First-principles data

HSE06 gives LaYO₃ [P3m1, No. 156] a theoretical widest gap near the Fermi level of 5.634 eV and a theoretical gap between filled and empty levels of 5.634 eV.

r²SCAN gives the point defect I_Te (next to 2 Pd and 1 Pt) in PtPdTe₂Se₂ [Pm, No. 6] (site fraction 1/8) a substitution energy of 0.39 eV.

r²SCAN predicts that ZnBi [Pbca, No. 61] has a density of states within about 0.4 eV of the Fermi level of 0.078 states/eV per atom.

PBEsol predicts that Pt₂ZnAg [P4/mmm, No. 123] has a lattice constant a of 3.946 Å and a lattice constant c of 3.836 Å.

rev-vdW-DF2 gives a two-dimensional (2D) nanosheet of ordered InSe₀.₅S₀.₅ [R3m, No. 160] (1-layer-thick film) (remark: doubtful) an ionization energy of 6.42 eV.

PBE gives the (100) surface of SrLaGaO4 [I4mm] (7.7 Å film) a theoretical smallest direct gap of 2.954 eV.

MS2 predicts that the point defect Br_S (site 2 of 3) in ordered GaSe₀.₆₂₅S₀.₃₇₅ [P1, No. 1] (site fraction 1/6) (remark: doubtful: it includes the strain energy of another functional's geometry) has a substitution energy of 1.36 eV.

optB88-vdW gives HfZrTiN₃(112̄0) [P3m1, No. 156] (thickness t = 7.8 Å) a density of states within about 0.2 eV of the Fermi level of 0.526 states/eV per atom.

PBE gives 3C-SiC(110) (H-terminated 4.6 Å slab) an ionization energy of 5.24 eV.

PBEsol predicts that NbSiAs(100) [P4/nmm, No. 129] (thickness t = 13.9 Å) has a surface energy of 2.08 J/m2.

revPBE gives NbMn [R3̄m, No. 166] a density of states within about 0.2 eV of the Fermi level of 0.984 states/eV per atom and a mean Fermi velocity of 4.499 10⁵ m/s.

PBE gives antifluorite Li2Se [Fm-3m] a lattice constant a of 6.006 Å. Experiment gives Li2Se (Fm-3m) a = 6.017 Å (antifluorite).

PBE gives CsRbTeBr6 [F-43m] a mean electronic relative permittivity of 3.676, a long-wavelength refractive index (mean over directions) of 1.917 and a birefringence (extraordinary less ordinary index) of 0.000.

PBEsol predicts that the point defect Si_Ta⁰ in TaTi₃Si₄ [Pmmm, No. 47] (pure-element reservoirs, 32-atom supercell) has a formation energy of 0.66 eV.

r2SCAN+rVV10 gives a two-dimensional (2D) nanosheet of Janus SnSSe (2-layer) (remark: doubtful) an ionization energy of 6.66 eV.

SevenNet-l3i5 (machine-learned potential) gives ZrSiC₂ [P6₃mc, No. 186] a bulk modulus of 143 GPa.

PBEsol gives InCu₃O₂(100) [P2, No. 3] (thickness t = 9.1 Å) a mean distance to the nearest neighbour of 1.901 Å, a distance between the film's outermost nuclei of 7.550 Å and a shortest distance between two atoms of 1.794 Å.

PBEsol gives the point defect Sb_Si in ordered Si₀.₂₅Ge₀.₇₅C [P4̄3m, No. 215] (site fraction 1/4) (remark: doubtful: the moment doesn't fit the electron count, so bands are partly filled on this k-mesh) a theoretical widest gap near the Fermi level of 1.448 eV and a theoretical gap between filled and empty levels of 0.000 eV.

PBE predicts that Sr4MoWCr2O12 [I4/mmm] (remark: not the ground state) has a net magnetic moment of 0.21 μB/atom.

PBE gives Zr₂CN(112̄0) [R3̄m, No. 166] (thickness t = 9.9 Å) a density of states within about 0.2 eV of the Fermi level of 0.410 states/eV per atom.

HSE06 predicts that a neutral W vacancy in a sheet of WS2 (36-atom cell) has an electron affinity of 5.31 eV.

SevenNet-0 (machine-learned potential) predicts that Al4BSb3As2 [Cm] has a shear modulus (Hill average) of 23.20 GPa, a Young's modulus (Hill average) of 61.85 GPa, a highest zone-centre vibration of the computed cell of 541.0 cm⁻¹, an energy of mixing from Al4BSb5 and Al4BAs5 in the Imm2 structure of -6.542 meV/atom, a Poisson's ratio (Hill average) of 0.333 and a Vickers hardness (empirical estimate) of 3.504 GPa.

MACE-MPA-0 (machine-learned potential) gives Ba₄ZrTiSn₂O₁₂ [I4/mmm, No. 139] a formation energy of -2.81 eV/atom.

PBEsol predicts that GeHf₃Si₂N₈ [Pm, No. 6] (remark: doubtful) has a formation energy of -1.05 eV/atom.

WC gives the point defect W_Ta in VTaC₂ [I4₁/amd, No. 141] (site fraction 1/8) (remark: doubtful: it includes the strain energy of another functional's geometry) a substitution energy of 1.37 eV.

LDA predicts that ZnZrO₃(112̄0) [R3c, No. 161] (thickness t = 10.6 Å) has an ionization energy of 6.87 eV.

PBE gives TiSi [Cmmm, No. 65] (remark: doubtful: it includes the strain energy of another functional's geometry) a formation energy of -0.50 eV/atom. When TiSi (Pnma) is measured, the formation enthalpy is -143 kJ/mol (mass spectrometry).

PBE predicts that ordered Ta₀.₈Nb₀.₂C(100) [C2/m, No. 12] (thickness t = 4.6 Å) has a work function of 4.46 eV.

optB88-vdW gives a sheet of HfSSe [P21/m] (3 layers) an ionization energy of 6.11 eV.

PBE0@PBE gives chalcopyrite ZnGeAs₂ a theoretical band gap of 1.74 eV. Experimentally, it has a band gap of 1.15 eV.

SevenNet-0 (machine-learned potential) gives MgGeP2 [I-42d] a formation energy of -0.33 eV/atom.

LDA predicts that CoCuSi₂(010) [Pmn2₁, No. 31] (thickness t = 15.6 Å) (remark: doubtful: it includes the strain energy of another functional's geometry) has a surface energy of 2.30 J/m2.